* Ga5PSb4 (space group #82): PET-MAD-S 1.6 (machine-learned potential) Voigt–Reuss–Hill shear modulus 34.28 GPa, E_Hill 84.71 GPa, c11 91.75 GPa, c12 30.33 GPa, c13 37.89 GPa, c33 84.39 GPa
* ZrSi5Ge6 (space group Cm): SevenNet-l3i5 (machine-learned potential) Voigt–Reuss–Hill shear modulus 25.01 GPa, E_Hill 66.61 GPa, ν_H 0.332, polycrystalline longitudinal elastic wave velocity v_l 4.822 km s⁻¹, v_t (polycrystal) 2.421 km s⁻¹, Debye temperature from elastic wave velocities 290.1 K
* InSSeTl (space group #160): DFT-PBEsol Voigt–Reuss–Hill shear modulus 22.95 GPa, E_Hill 59.75 GPa, c11 83.84 GPa, c12 35.50 GPa, c13 35.79 GPa, c33 71.22 GPa
* BaIn2O5Sr (space group #9): SevenNet-0 (machine-learned potential) Voigt–Reuss–Hill shear modulus 40.70 GPa, E_Hill 106.9 GPa
* N2NbTa (space group #187): MACE-MPA-0 (machine-learned potential) Voigt–Reuss–Hill shear modulus 174.5 GPa, E_Hill 457.5 GPa, c11 672.0 GPa, c12 279.0 GPa, c13 233.7 GPa, c33 801.4 GPa
* Al4As3P (space group #215): GFN1-xTB (tight binding) Voigt–Reuss–Hill shear modulus 30.47 GPa, E_Hill 79.69 GPa, c11 95.29 GPa, c12 56.05 GPa, c44 40.92 GPa, ν_H 0.308
* GeSn (space group #186): GFN1-xTB (tight binding) Voigt–Reuss–Hill shear modulus 23.36 GPa, E_Hill 62.54 GPa, c11 97.57 GPa, c12 53.35 GPa, c13 40.56 GPa, c33 117.9 GPa
* Hg4Se3Te (space group #156), at the lattice parameters of Cd4Se3Te: DFT (r2SCAN) Voigt–Reuss–Hill shear modulus 11.91 GPa, E_Hill 33.18 GPa, c11 68.17 GPa, c12 47.37 GPa, c13 37.97 GPa, c33 81.55 GPa
* NiMo3 (space group P2/m): MACE-MPA-0 (machine-learned potential) Voigt–Reuss–Hill shear modulus 70.87 GPa, E_Hill 193.9 GPa, ν_H 0.368, polycrystalline longitudinal elastic wave velocity v_l 5.859 km s⁻¹, v_t (polycrystal) 2.676 km s⁻¹, Debye temperature from elastic wave velocities 367.9 K
* Heusler Co2GaMn (space group #225): PET-OMat-S (machine-learned potential) Voigt–Reuss–Hill shear modulus 101.4 GPa, E_Hill 260.0 GPa, c11 278.6 GPa, c12 158.4 GPa, c44 144.1 GPa, ν_H 0.282
* ferrite (Fe): SevenNet-0 (machine-learned potential) Voigt–Reuss–Hill shear modulus 55.55 GPa, E_Hill 139.7 GPa, c11 120.9 GPa, c12 83.15 GPa, c44 110.1 GPa, ν_H 0.257; vs expt.: shear modulus 84 GPa (α, bcc), Young's modulus 210 GPa (99% Fe), C11 226 GPa (α, 298 K), C12 136 GPa (single crystal, 300 K), C44 116 GPa (α (ferrite), single crystal), Poisson's ratio 0.293 (293 K)
* m-HfO2: DFT-PBEsol Voigt–Reuss–Hill shear modulus 100.5 GPa, E_Hill 257.7 GPa; vs expt.: shear modulus 109.2 GPa (powder, sonic resonance at room temperature), Young's modulus 240 GPa (monoclinic, 298 K)
* Mn2PbSb (space group #187): PET-OMat-S (machine-learned potential) Voigt–Reuss–Hill shear modulus 29.93 GPa, E_Hill 75.82 GPa, c11 86.02 GPa, c12 46.90 GPa, c13 36.11 GPa, c33 78.91 GPa
* AlIn3P2Sb2 (space group #38): DFT (r2SCAN) Voigt–Reuss–Hill shear modulus 29.74 GPa, E_Hill 76.14 GPa, ν_H 0.280, empirically estimated Vickers hardness 4.491 GPa, polycrystalline longitudinal elastic wave velocity v_l 4.462 km s⁻¹
* GaN4Sc2Y (space group #166), at the lattice parameters of YSc2InN4: DFT-PBEsol Voigt–Reuss–Hill shear modulus 46.55 GPa, E_Hill 126.3 GPa, c11 286.4 GPa, c12 104.5 GPa, c13 51.98 GPa
* Ag5NiSn2 (space group Pmm2): SevenNet-l3i5 (machine-learned potential) Voigt–Reuss–Hill shear modulus 17.37 GPa, E_Hill 49.05 GPa, ν_H 0.412, polycrystalline longitudinal elastic wave velocity v_l 3.496 km s⁻¹, v_t (polycrystal) 1.355 km s⁻¹, Debye temperature from elastic wave velocities 173.5 K
* InScSe3 (space group P63/mmc): MACE-MPA-0 (machine-learned potential) Voigt–Reuss–Hill shear modulus 12.11 GPa, E_Hill 33.79 GPa, c11 76.18 GPa, c12 68.81 GPa, c13 24.62 GPa, c33 95.47 GPa
* HfSi8W3 (space group #65): PET-OMAD-S (machine-learned potential) Voigt–Reuss–Hill shear modulus 139.8 GPa, E_Hill 337.4 GPa
* Co7FeNi8 (space group #69): MEAM (force field) Voigt–Reuss–Hill shear modulus 93.02 GPa, E_Hill 242.4 GPa, ν_H 0.303, polycrystalline longitudinal elastic wave velocity v_l 6.120 km s⁻¹, v_t (polycrystal) 3.254 km s⁻¹, Debye temperature from elastic wave velocities 485.6 K
* CdSSeZn (space group #160), at the lattice parameters of HgZnSSe: PET-OMAD-S (machine-learned potential) Voigt–Reuss–Hill shear modulus 22.06 GPa, E_Hill 58.77 GPa, c11 92.84 GPa, c12 42.42 GPa, c13 37.39 GPa, c33 104.9 GPa
* trigonal Te (space group #154): DFT-PBEsol Voigt–Reuss–Hill shear modulus 23.48 GPa, E_Hill 58.03 GPa, c11 53.89 GPa, c12 13.13 GPa, c13 33.77 GPa, c33 88.43 GPa; vs expt.: shear modulus 16 GPa (trigonal), Young's modulus 43 GPa (trigonal), C11 33 GPa (single crystal), C12 9 GPa (single crystal, 293 K, ultrasonic), C13 26 GPa, C33 71.7 GPa (single crystal)
* NaO8Ta3 (space group #59): DFT-PBEsol Voigt–Reuss–Hill shear modulus 25.82 GPa, E_Hill 68.77 GPa
* As3Ca6P (space group #166): PET-MAD-S 1.6 (machine-learned potential) Voigt–Reuss–Hill shear modulus 19.59 GPa, E_Hill 50.60 GPa, c11 62.68 GPa, c12 27.33 GPa, c13 28.48 GPa, c33 70.96 GPa
* GeO6WZn2 (space group #146): SevenNet-l3i5 (machine-learned potential) Voigt–Reuss–Hill shear modulus 31.18 GPa, E_Hill 84.44 GPa, c11 152.9 GPa, c12 73.90 GPa, c13 70.80 GPa, c33 132.8 GPa